Computed values

## wurtzstannite CZGeS, under uniaxial strain of +1.6% in the [010] direction, other dimensions fixed
PBEsol results
calculated direct band gap: 0.444 eV
experiment: unstrained Cu2ZnGeS4 (Pmn21): smallest direct gap 2.38 eV (300 K, electrolyte electroreflectance)

## C2H8ZnN2O4Te2 [P2_1/c, monoclinic], under 8 GPa pressure
HSE06 results
calculated direct band gap: 2.941 eV

## Rb2SbSeCl5 [I4mm, tetragonal], strained +1.12% in shear between [110] and [001]
HSE06 results
calculated direct band gap: 1.183 eV
strain energy Es: 0.084 meV/atom
shearing stress (τ): 0.072 GPa

## open-framework elemental silicon (Si24), +0.8% uniaxial deformation along [001]
HSE06 results
calculated direct band gap: 1.137 eV
reciprocal of the direction-averaged inverse hole effective mass: 0.292 m₀
strain energy Es: 0.586 meV/atom
uniaxial stress (tension positive): 1.111 GPa
experiment: unstrained Si (Cmcm): smallest direct gap 1.51 eV (single crystal, optical absorption); unstrained Si (Fd-3m): hole mass 0.49 m_e (300 K)